Benchmark for weberite-type Y3TaO7 (C2221)

Volume
- calculated, r²SCANh: 13.22 Å³/atom
- calculated, MACE-MPA-0 (machine-learned potential): 13.7 Å³/atom
- calculated, r2SCAN meta-GGA: 13.3 Å³/atom
- calculated, SevenNet-0 (machine-learned potential): 13.71 Å³/atom
- calculated, HSEsol: 12.94 Å³/atom
- calculated, HSE06 hybrid DFT: 13.26 Å³/atom
- calculated, r²SCAN+rVV10: 13.16 Å³/atom
- calculated, DFT-LDA: 12.76 Å³/atom
- calculated, OFR2: 13.12 Å³/atom
- calculated, CHGNet 0.3.0 (machine-learned potential): 13.74 Å³/atom
- calculated, GGA-PBE: 13.53 Å³/atom
- calculated, GGA-PBEsol: 13.1 Å³/atom
- calculated, MACE-MPA-0+D3(BJ) (machine-learned potential): 13.42 Å³/atom
- calculated, PET-MAD-S 1.6 (machine-learned potential): 13.28 Å³/atom
- lab: 13.17 Å³/atom (diffraction)